Relaxed structures from a DFT study of Al on W's site in WS2 (P63/mmc)

They can include metastable forms and reference structures, such as a clean host or a free molecule. Learned potentials proposed many of the starting structures, and made any amorphous part.

A periodic cell (AlS36W17, net moment 1 μB), relaxed in HSE06:
54
Lattice="9.5115 0 0 4.7557 8.2372 0 0 0 12.4942" pbc="T T T"
S 7.961 6.418 1.529
S 1.626 0.88 1.596
S 4.772 0.904 1.554
S 7.935 0.909 1.606
S 3.166 3.652 1.587
S 6.361 3.662 1.581
S 9.509 3.699 1.599
S 4.77 6.421 1.585
S 11.096 6.417 1.554
W 3.234 1.803 3.121
W 6.3 1.822 3.121
Al 9.54 1.841 3.12
W 4.763 4.574 3.121
W 7.911 4.65 3.122
W 11.103 4.633 3.122
W 6.416 7.252 3.12
W 9.517 7.319 3.121
W 12.648 7.285 3.12
S 1.622 0.882 4.641
S 7.936 0.909 4.635
S 9.509 3.7 4.645
S 4.773 0.904 4.688
S 3.166 3.651 4.656
S 6.361 3.661 4.661
S 4.77 6.421 4.656
S 7.961 6.417 4.713
S 11.096 6.417 4.688
S 3.17 1.83 7.819
S 6.341 1.83 7.819
S 9.511 1.831 7.819
S 4.754 4.576 7.82
S 7.926 4.576 7.82
S 11.096 4.576 7.819
S 6.34 7.323 7.821
S 9.512 7.324 7.821
S 12.682 7.323 7.819
W 1.589 0.92 9.368
W 4.76 0.921 9.368
W 7.931 0.92 9.368
W 3.174 3.665 9.368
W 6.345 3.665 9.368
W 9.516 3.665 9.367
W 4.759 6.412 9.368
W 7.93 6.411 9.368
W 11.102 6.411 9.367
S 3.17 1.831 10.917
S 6.342 1.831 10.916
S 9.511 1.831 10.917
S 4.755 4.576 10.915
S 7.926 4.576 10.915
S 11.096 4.576 10.916
S 6.34 7.323 10.915
S 9.513 7.322 10.914
S 12.681 7.323 10.916

A periodic cell (AlS36W17, charge -1), relaxed in HSE06 with forces of up to 0.15 eV/Å left:
54
Lattice="9.5115 0 0 4.7557 8.2372 0 0 0 12.4942" pbc="T T T"
S 7.958 6.42 1.533
S 1.605 0.884 1.607
S 4.744 0.914 1.559
S 7.9 0.898 1.612
S 3.181 3.671 1.567
S 6.359 3.663 1.576
S 9.496 3.691 1.609
S 4.763 6.434 1.582
S 11.08 6.4 1.552
W 3.204 1.849 3.116
W 6.276 1.828 3.118
Al 9.518 1.842 3.125
W 4.765 4.586 3.116
W 11.127 4.603 3.117
W 7.905 4.652 3.117
W 6.409 7.264 3.115
W 9.506 7.317 3.117
W 12.63 7.265 3.117
S 1.605 0.882 4.626
S 7.898 0.895 4.627
S 9.497 3.692 4.628
S 4.743 0.913 4.676
S 3.182 3.671 4.666
S 6.358 3.664 4.657
S 4.764 6.433 4.651
S 7.957 6.421 4.7
S 11.081 6.399 4.682
S 3.17 1.831 7.821
S 6.341 1.83 7.82
S 9.511 1.83 7.82
S 4.755 4.577 7.822
S 7.927 4.576 7.821
S 11.096 4.575 7.82
S 6.34 7.323 7.822
S 9.512 7.324 7.822
S 12.681 7.323 7.82
W 1.589 0.92 9.37
W 4.76 0.921 9.37
W 7.931 0.92 9.37
W 3.174 3.664 9.37
W 6.346 3.664 9.37
W 9.516 3.664 9.37
W 4.76 6.412 9.37
W 7.93 6.411 9.37
W 11.102 6.41 9.37
S 3.169 1.83 10.92
S 6.342 1.829 10.92
S 9.511 1.83 10.92
S 4.756 4.576 10.918
S 7.927 4.575 10.918
S 11.096 4.575 10.919
S 6.341 7.323 10.919
S 9.513 7.322 10.918
S 12.681 7.323 10.919

A periodic cell (AlS36W17, charge -2, net moment 1 μB), relaxed in HSE06:
54
Lattice="9.5115 0 0 4.7557 8.2372 0 0 0 12.4942" pbc="T T T"
S 4.753 0.912 1.548
S 7.951 6.417 1.548
S 11.085 6.407 1.55
S 1.594 0.9 1.607
S 7.916 0.91 1.613
S 3.175 3.667 1.572
S 6.348 3.669 1.577
S 9.502 3.675 1.605
S 4.764 6.421 1.583
W 3.216 1.838 3.118
W 6.276 1.832 3.119
Al 9.524 1.845 3.122
W 4.757 4.58 3.118
W 7.902 4.632 3.118
W 11.122 4.61 3.118
W 6.393 7.275 3.118
W 9.509 7.321 3.118
W 12.638 7.269 3.118
S 1.595 0.898 4.63
S 7.915 0.908 4.625
S 9.502 3.675 4.633
S 4.753 0.911 4.688
S 3.175 3.667 4.664
S 6.348 3.669 4.659
S 4.764 6.42 4.654
S 7.95 6.417 4.689
S 11.086 6.407 4.687
S 3.169 1.83 7.818
S 6.342 1.83 7.818
S 9.511 1.831 7.817
S 4.755 4.576 7.819
S 7.927 4.575 7.819
S 11.096 4.575 7.818
S 6.34 7.323 7.819
S 9.512 7.324 7.82
S 12.682 7.324 7.818
W 1.589 0.919 9.368
W 4.76 0.921 9.369
W 7.931 0.92 9.369
W 3.173 3.664 9.369
W 6.346 3.664 9.369
W 9.515 3.664 9.369
W 4.76 6.411 9.369
W 7.93 6.41 9.369
W 11.102 6.41 9.369
S 3.169 1.83 10.92
S 6.343 1.829 10.92
S 9.512 1.83 10.92
S 4.756 4.576 10.918
S 7.926 4.575 10.919
S 11.096 4.575 10.919
S 6.341 7.323 10.919
S 9.513 7.322 10.917
S 12.682 7.323 10.92

A periodic cell (AlS36W17, charge -3), relaxed in HSE06:
54
Lattice="9.5115 0 0 4.7557 8.2372 0 0 0 12.4942" pbc="T T T"
S 4.763 0.907 1.526
S 11.093 6.42 1.533
S 1.581 0.911 1.599
S 7.931 0.917 1.599
S 3.161 3.656 1.571
S 6.339 3.669 1.567
S 9.508 3.666 1.595
S 4.762 6.397 1.57
S 7.936 6.415 1.559
W 3.227 1.812 3.11
W 6.274 1.83 3.108
Al 9.512 1.829 3.113
W 4.746 4.567 3.109
W 7.903 4.608 3.107
W 11.107 4.627 3.108
W 6.356 7.28 3.111
W 9.517 7.326 3.109
W 12.654 7.263 3.11
S 1.585 0.909 4.623
S 7.932 0.915 4.62
S 3.161 3.657 4.647
S 6.34 3.67 4.648
S 9.507 3.66 4.62
S 4.764 0.906 4.694
S 4.761 6.396 4.651
S 7.937 6.413 4.659
S 11.093 6.419 4.686
S 3.17 1.829 7.803
S 6.343 1.829 7.803
S 9.512 1.831 7.802
S 4.756 4.575 7.804
S 7.927 4.575 7.805
S 11.096 4.575 7.804
S 6.34 7.322 7.804
S 9.512 7.323 7.805
S 12.682 7.324 7.802
W 1.589 0.919 9.355
W 4.761 0.92 9.356
W 7.932 0.919 9.356
W 3.174 3.663 9.356
W 6.346 3.663 9.356
W 9.516 3.664 9.357
W 4.759 6.41 9.356
W 7.93 6.41 9.356
W 11.103 6.41 9.355
S 3.17 1.829 10.908
S 6.344 1.828 10.909
S 9.513 1.829 10.909
S 4.756 4.575 10.908
S 7.926 4.574 10.907
S 11.097 4.576 10.908
S 6.34 7.323 10.907
S 9.513 7.321 10.906
S 12.683 7.324 10.908

A periodic cell (AlS36W17, charge -1, net moment 2 μB), relaxed in HSE06 with forces of up to 0.14 eV/Å left:
54
Lattice="9.5115 0 0 4.7557 8.2372 0 0 0 12.4942" pbc="T T T"
S 4.769 0.9 1.533
S 7.943 6.421 1.537
S 11.088 6.432 1.536
S 1.609 0.897 1.6
S 7.927 0.916 1.607
S 3.143 3.648 1.589
S 6.347 3.666 1.579
S 9.507 3.698 1.598
S 4.762 6.407 1.577
W 3.241 1.79 3.118
W 6.28 1.823 3.118
Al 9.526 1.848 3.122
W 4.744 4.568 3.118
W 7.894 4.644 3.118
W 11.096 4.659 3.118
W 6.377 7.26 3.118
W 9.514 7.326 3.118
W 12.651 7.272 3.119
S 1.61 0.897 4.637
S 7.927 0.914 4.631
S 3.143 3.648 4.647
S 9.507 3.698 4.64
S 4.769 0.898 4.703
S 6.347 3.667 4.657
S 4.762 6.406 4.66
S 7.943 6.42 4.699
S 11.088 6.431 4.7
S 3.17 1.83 7.819
S 6.342 1.83 7.819
S 9.511 1.831 7.818
S 4.755 4.576 7.82
S 7.926 4.575 7.82
S 11.096 4.575 7.819
S 6.34 7.322 7.82
S 9.512 7.324 7.822
S 12.682 7.324 7.819
W 1.589 0.919 9.369
W 4.76 0.921 9.37
W 7.932 0.92 9.369
W 3.173 3.664 9.369
W 6.345 3.664 9.369
W 9.516 3.665 9.369
W 4.759 6.411 9.369
W 7.93 6.41 9.369
W 11.102 6.41 9.368
S 3.169 1.83 10.919
S 6.343 1.829 10.919
S 9.512 1.83 10.919
S 4.755 4.575 10.918
S 7.926 4.575 10.918
S 11.096 4.576 10.919
S 6.34 7.323 10.918
S 9.513 7.322 10.917
S 12.682 7.323 10.919

A periodic cell (AlS36W17, net moment 3 μB), relaxed in HSE06 with forces of up to 0.15 eV/Å left:
54
Lattice="9.5115 0 0 4.7557 8.2372 0 0 0 12.4942" pbc="T T T"
S 4.766 0.906 1.544
S 11.091 6.425 1.545
S 1.601 0.895 1.591
S 7.931 0.916 1.598
S 3.154 3.652 1.584
S 6.346 3.663 1.58
S 9.503 3.692 1.59
S 4.759 6.408 1.578
S 7.943 6.42 1.551
W 3.222 1.802 3.119
W 6.289 1.818 3.12
Al 9.524 1.846 3.122
W 4.746 4.569 3.118
W 7.91 4.631 3.119
W 11.097 4.636 3.118
W 6.376 7.28 3.117
W 9.518 7.329 3.118
W 12.648 7.282 3.116
S 1.601 0.895 4.646
S 7.929 0.916 4.64
S 9.503 3.694 4.649
S 4.765 0.905 4.693
S 3.152 3.654 4.652
S 6.347 3.664 4.657
S 4.758 6.408 4.657
S 7.943 6.421 4.685
S 11.092 6.425 4.69
S 3.171 1.829 7.822
S 6.341 1.828 7.821
S 9.512 1.83 7.82
S 4.755 4.575 7.822
S 7.927 4.575 7.821
S 11.096 4.574 7.82
S 6.34 7.321 7.822
S 9.511 7.322 7.823
S 12.683 7.323 7.82
W 1.589 0.919 9.369
W 4.76 0.921 9.37
W 7.932 0.92 9.369
W 3.174 3.665 9.369
W 6.346 3.664 9.368
W 9.516 3.665 9.369
W 4.76 6.412 9.37
W 7.93 6.41 9.369
W 11.102 6.41 9.367
S 3.168 1.831 10.918
S 6.342 1.831 10.917
S 9.511 1.831 10.917
S 4.755 4.576 10.916
S 7.926 4.576 10.916
S 11.096 4.577 10.916
S 6.341 7.323 10.917
S 9.511 7.321 10.915
S 12.68 7.323 10.916

A periodic cell (AlS36W17, charge +1, net moment 2 μB), relaxed in DD-RSH-CAM:
54
Lattice="9.5115 0 0 4.7557 8.2372 0 0 0 12.4942" pbc="T T T"
S 7.951 6.422 1.529
S 11.086 6.417 1.545
S 1.611 0.883 1.591
S 4.76 0.907 1.55
S 7.92 0.908 1.597
S 3.16 3.655 1.578
S 6.357 3.657 1.578
S 9.498 3.702 1.596
S 4.76 6.423 1.575
W 3.215 1.807 3.118
W 6.287 1.812 3.122
Al 9.52 1.842 3.125
W 4.757 4.576 3.118
W 11.099 4.632 3.118
W 7.905 4.656 3.12
W 6.397 7.261 3.115
W 9.513 7.325 3.118
W 12.638 7.279 3.114
S 1.608 0.885 4.642
S 7.917 0.908 4.642
S 9.498 3.709 4.647
S 4.757 0.907 4.688
S 3.158 3.658 4.657
S 6.357 3.659 4.66
S 4.758 6.423 4.658
S 7.949 6.425 4.706
S 11.088 6.419 4.689
S 3.171 1.828 7.821
S 6.34 1.827 7.821
S 9.511 1.829 7.82
S 4.755 4.575 7.822
S 7.926 4.575 7.82
S 11.095 4.574 7.819
S 6.34 7.321 7.821
S 9.511 7.323 7.822
S 12.682 7.322 7.82
W 1.59 0.92 9.37
W 4.76 0.921 9.371
W 7.932 0.92 9.369
W 3.174 3.665 9.369
W 6.347 3.665 9.368
W 9.516 3.665 9.368
W 4.76 6.412 9.37
W 7.931 6.411 9.369
W 11.102 6.411 9.367
S 3.168 1.83 10.919
S 6.341 1.83 10.918
S 9.51 1.831 10.918
S 4.755 4.576 10.916
S 7.925 4.576 10.916
S 11.095 4.577 10.916
S 6.34 7.323 10.918
S 9.512 7.321 10.916
S 12.679 7.323 10.917

A periodic cell (AlS36W17, net moment 1 μB), relaxed in DD-RSH-CAM:
54
Lattice="9.5115 0 0 4.7557 8.2372 0 0 0 12.4942" pbc="T T T"
S 7.962 6.417 1.526
S 1.627 0.879 1.593
S 4.773 0.906 1.554
S 7.937 0.91 1.603
S 3.166 3.652 1.583
S 6.361 3.663 1.576
S 9.509 3.7 1.595
S 4.771 6.421 1.581
S 11.097 6.417 1.553
W 3.232 1.804 3.121
W 6.302 1.825 3.121
Al 9.54 1.841 3.12
W 4.763 4.575 3.121
W 7.909 4.649 3.122
W 11.103 4.63 3.122
W 6.416 7.251 3.12
W 9.517 7.319 3.121
W 12.651 7.285 3.121
S 1.622 0.881 4.645
S 7.938 0.909 4.638
S 9.509 3.701 4.648
S 4.774 0.905 4.689
S 3.166 3.652 4.66
S 6.361 3.662 4.666
S 4.771 6.422 4.66
S 7.962 6.417 4.716
S 11.097 6.417 4.689
S 3.169 1.83 7.817
S 6.341 1.83 7.817
S 9.511 1.83 7.816
S 4.753 4.576 7.818
S 7.926 4.575 7.817
S 11.096 4.575 7.816
S 6.34 7.323 7.818
S 9.512 7.324 7.819
S 12.681 7.323 7.816
W 1.589 0.92 9.368
W 4.76 0.922 9.368
W 7.931 0.92 9.368
W 3.173 3.665 9.368
W 6.345 3.665 9.368
W 9.516 3.665 9.367
W 4.759 6.412 9.368
W 7.93 6.411 9.368
W 11.102 6.411 9.367
S 3.169 1.83 10.919
S 6.341 1.83 10.919
S 9.511 1.831 10.919
S 4.754 4.576 10.918
S 7.926 4.575 10.917
S 11.095 4.576 10.918
S 6.34 7.322 10.918
S 9.513 7.322 10.917
S 12.681 7.323 10.919

A periodic cell (AlS36W17, charge -1), relaxed in DD-RSH-CAM with forces of up to 0.13 eV/Å left:
54
Lattice="9.5115 0 0 4.7557 8.2372 0 0 0 12.4942" pbc="T T T"
S 7.957 6.42 1.533
S 1.604 0.884 1.603
S 4.745 0.915 1.557
S 7.903 0.899 1.607
S 3.18 3.671 1.565
S 6.359 3.664 1.573
S 9.496 3.691 1.606
S 4.763 6.433 1.577
S 11.081 6.401 1.55
W 3.203 1.848 3.116
W 6.279 1.829 3.118
Al 9.518 1.842 3.125
W 4.765 4.586 3.116
W 7.906 4.65 3.117
W 11.125 4.603 3.117
W 6.406 7.265 3.116
W 9.507 7.318 3.117
W 12.633 7.265 3.117
S 1.604 0.883 4.63
S 7.901 0.897 4.631
S 9.497 3.692 4.632
S 4.745 0.914 4.677
S 3.181 3.671 4.668
S 6.358 3.664 4.661
S 4.764 6.432 4.656
S 7.956 6.421 4.701
S 11.082 6.4 4.684
S 3.169 1.83 7.818
S 6.341 1.829 7.817
S 9.511 1.83 7.817
S 4.755 4.576 7.819
S 7.926 4.575 7.819
S 11.096 4.575 7.818
S 6.34 7.322 7.819
S 9.512 7.324 7.819
S 12.681 7.322 7.818
W 1.589 0.92 9.37
W 4.76 0.921 9.37
W 7.931 0.919 9.37
W 3.174 3.664 9.37
W 6.346 3.664 9.37
W 9.516 3.664 9.37
W 4.76 6.412 9.37
W 7.93 6.411 9.37
W 11.102 6.41 9.37
S 3.169 1.83 10.922
S 6.341 1.829 10.922
S 9.511 1.83 10.922
S 4.755 4.575 10.921
S 7.926 4.575 10.921
S 11.096 4.575 10.921
S 6.34 7.322 10.921
S 9.513 7.322 10.92
S 12.681 7.322 10.922

A periodic cell (AlS36W17, charge -2, net moment 1 μB), relaxed in DD-RSH-CAM:
54
Lattice="9.5115 0 0 4.7557 8.2372 0 0 0 12.4942" pbc="T T T"
S 4.754 0.913 1.546
S 7.95 6.418 1.547
S 11.086 6.408 1.548
S 1.593 0.9 1.603
S 7.918 0.911 1.61
S 3.174 3.667 1.571
S 6.349 3.669 1.575
S 9.502 3.675 1.603
S 4.764 6.42 1.58
W 3.215 1.836 3.118
W 6.277 1.831 3.118
Al 9.524 1.845 3.122
W 4.757 4.58 3.118
W 7.905 4.632 3.118
W 11.12 4.612 3.118
W 6.391 7.276 3.118
W 9.51 7.321 3.118
W 12.639 7.269 3.118
S 1.594 0.899 4.633
S 7.918 0.909 4.629
S 9.502 3.675 4.635
S 4.753 0.912 4.691
S 3.174 3.667 4.666
S 6.35 3.669 4.661
S 4.765 6.42 4.657
S 7.95 6.418 4.69
S 11.087 6.408 4.689
S 3.169 1.83 7.815
S 6.342 1.829 7.815
S 9.511 1.831 7.814
S 4.755 4.576 7.816
S 7.926 4.575 7.816
S 11.095 4.575 7.815
S 6.34 7.322 7.816
S 9.512 7.323 7.817
S 12.681 7.324 7.815
W 1.589 0.919 9.368
W 4.76 0.921 9.369
W 7.931 0.92 9.369
W 3.173 3.664 9.369
W 6.345 3.664 9.369
W 9.515 3.664 9.369
W 4.759 6.411 9.369
W 7.93 6.41 9.369
W 11.102 6.41 9.369
S 3.168 1.829 10.923
S 6.342 1.829 10.923
S 9.511 1.829 10.923
S 4.755 4.575 10.921
S 7.926 4.575 10.921
S 11.096 4.575 10.922
S 6.34 7.323 10.922
S 9.512 7.322 10.92
S 12.681 7.323 10.922

A periodic cell (AlS36W17, charge -3), relaxed in DD-RSH-CAM with forces of up to 0.11 eV/Å left:
54
Lattice="9.5115 0 0 4.7557 8.2372 0 0 0 12.4942" pbc="T T T"
S 4.762 0.906 1.523
S 11.091 6.42 1.53
S 1.583 0.91 1.597
S 7.929 0.916 1.596
S 3.16 3.655 1.569
S 6.34 3.667 1.565
S 9.507 3.668 1.592
S 4.761 6.4 1.568
S 7.937 6.415 1.555
W 3.231 1.81 3.11
W 6.273 1.828 3.108
Al 9.512 1.83 3.114
W 4.75 4.57 3.109
W 7.908 4.613 3.107
W 11.107 4.632 3.108
W 6.363 7.282 3.111
W 9.517 7.327 3.11
W 12.651 7.263 3.111
S 1.586 0.908 4.624
S 7.931 0.915 4.622
S 3.16 3.656 4.649
S 6.341 3.668 4.649
S 9.507 3.66 4.621
S 4.764 0.905 4.697
S 4.76 6.398 4.654
S 7.937 6.413 4.664
S 11.091 6.418 4.69
S 3.171 1.829 7.802
S 6.344 1.828 7.801
S 9.512 1.832 7.802
S 4.757 4.576 7.8
S 7.927 4.574 7.804
S 11.096 4.575 7.803
S 6.34 7.321 7.804
S 9.513 7.323 7.804
S 12.683 7.325 7.8
W 1.588 0.917 9.354
W 4.76 0.918 9.355
W 7.93 0.918 9.356
W 3.174 3.663 9.355
W 6.343 3.66 9.355
W 9.514 3.664 9.357
W 4.756 6.409 9.356
W 7.928 6.409 9.356
W 11.101 6.41 9.355
S 3.17 1.829 10.91
S 6.344 1.828 10.912
S 9.513 1.829 10.91
S 4.757 4.575 10.911
S 7.925 4.575 10.908
S 11.098 4.576 10.909
S 6.34 7.322 10.908
S 9.514 7.322 10.908
S 12.683 7.324 10.91

A periodic cell (AlS36W17, charge -1, net moment 2 μB), relaxed in DD-RSH-CAM:
54
Lattice="9.5115 0 0 4.7557 8.2372 0 0 0 12.4942" pbc="T T T"
S 4.771 0.901 1.536
S 7.942 6.421 1.536
S 11.09 6.433 1.538
S 1.606 0.9 1.599
S 7.931 0.919 1.606
S 3.144 3.649 1.59
S 6.347 3.666 1.579
S 9.508 3.695 1.598
S 4.761 6.407 1.576
W 3.238 1.785 3.119
W 6.287 1.822 3.119
Al 9.524 1.845 3.122
W 4.746 4.569 3.119
W 7.895 4.644 3.119
W 11.091 4.66 3.118
W 6.375 7.261 3.119
W 9.511 7.325 3.119
W 12.655 7.277 3.119
S 1.607 0.899 4.639
S 7.931 0.917 4.633
S 3.144 3.649 4.647
S 9.508 3.694 4.641
S 4.771 0.9 4.702
S 6.347 3.665 4.658
S 4.761 6.406 4.662
S 7.942 6.42 4.701
S 11.091 6.432 4.699
S 3.169 1.83 7.816
S 6.342 1.83 7.816
S 9.511 1.831 7.816
S 4.754 4.575 7.817
S 7.926 4.575 7.817
S 11.095 4.575 7.816
S 6.339 7.322 7.817
S 9.511 7.323 7.819
S 12.682 7.323 7.816
W 1.589 0.92 9.368
W 4.76 0.921 9.369
W 7.931 0.92 9.368
W 3.173 3.664 9.368
W 6.345 3.664 9.368
W 9.515 3.664 9.368
W 4.759 6.411 9.368
W 7.929 6.41 9.368
W 11.102 6.41 9.368
S 3.169 1.829 10.921
S 6.342 1.829 10.921
S 9.511 1.83 10.921
S 4.754 4.575 10.919
S 7.926 4.575 10.919
S 11.096 4.575 10.92
S 6.34 7.322 10.92
S 9.512 7.321 10.918
S 12.682 7.323 10.92

A periodic cell (AlS36W17, net moment 3 μB), relaxed in DD-RSH-CAM:
54
Lattice="9.5115 0 0 4.7557 8.2372 0 0 0 12.4942" pbc="T T T"
S 4.766 0.906 1.545
S 7.942 6.42 1.549
S 11.091 6.425 1.545
S 1.597 0.901 1.589
S 7.936 0.92 1.597
S 3.154 3.653 1.583
S 6.348 3.662 1.58
S 9.505 3.687 1.589
S 4.758 6.411 1.579
W 3.22 1.799 3.119
W 6.291 1.812 3.12
Al 9.524 1.844 3.122
W 4.747 4.569 3.119
W 7.916 4.631 3.119
W 11.094 4.637 3.119
W 6.38 7.285 3.118
W 9.516 7.327 3.119
W 12.643 7.287 3.118
S 1.597 0.9 4.648
S 7.934 0.919 4.642
S 4.765 0.905 4.693
S 3.153 3.654 4.654
S 6.348 3.662 4.658
S 9.505 3.688 4.651
S 4.758 6.41 4.658
S 7.942 6.419 4.688
S 11.092 6.425 4.692
S 3.17 1.829 7.818
S 6.341 1.829 7.818
S 9.511 1.83 7.817
S 4.755 4.575 7.818
S 7.926 4.575 7.818
S 11.095 4.575 7.817
S 6.34 7.322 7.818
S 9.51 7.322 7.819
S 12.682 7.322 7.817
W 1.589 0.92 9.368
W 4.76 0.921 9.369
W 7.931 0.92 9.368
W 3.174 3.665 9.368
W 6.345 3.665 9.368
W 9.516 3.665 9.368
W 4.76 6.411 9.369
W 7.929 6.41 9.368
W 11.102 6.41 9.367
S 3.168 1.83 10.92
S 6.342 1.83 10.919
S 9.511 1.83 10.92
S 4.755 4.575 10.919
S 7.925 4.575 10.919
S 11.096 4.576 10.919
S 6.34 7.322 10.919
S 9.511 7.321 10.917
S 12.681 7.322 10.919
